How well do first-principles methods describe Lu2Si2O7 (P43212)?

### Volume
| source | value | notes |
|---|---|---|
| measured | 11.70 Å³/atom | 293 K, diffraction |
| SevenNet-0 (machine-learned potential) | 11.83 Å³/atom | calculated |
| DFT-PBEsol | 11.63 Å³/atom | calculated |
| DFT-r2SCAN | 11.67 Å³/atom | calculated |

### Lattice constant a
| source | value | notes |
|---|---|---|
| measured | 6.562 Å | 293 K, diffraction |
| DFT-r2SCAN | 6.556 Å | calculated |

### Lattice constant c
| source | value | notes |
|---|---|---|
| measured | 11.954 Å | 293 K, diffraction |
| DFT-r2SCAN | 11.95 Å | calculated |